First-principles data

PET-OMAD-S (machine-learned potential) gives ZrSi (zirconium monosilicide) (C2/c) a mean atomic volume of 17.3 A^3/atom. Measurements on ZrSi (Cmcm) find a volume of 17.49 Å³/atom (diffraction).
revPBE0 predicts that BiAcKCsTe₄ (P2/m) has a mean atomic volume of 43.3 A^3/atom.
r2SCAN+D3(BJ) gives ZrMo₂O₈ (zirconium(IV) molybdate) (C2/m) a mean atomic volume of 14.5 A^3/atom. In experiments on ZrMo2O8 (C2/c), the volume is 13.00 Å³/atom (diffraction).
DFT (PBEsol) predicts that AgSr₈ (I4/mmm) has a mean atomic volume of 45.7 A^3/atom.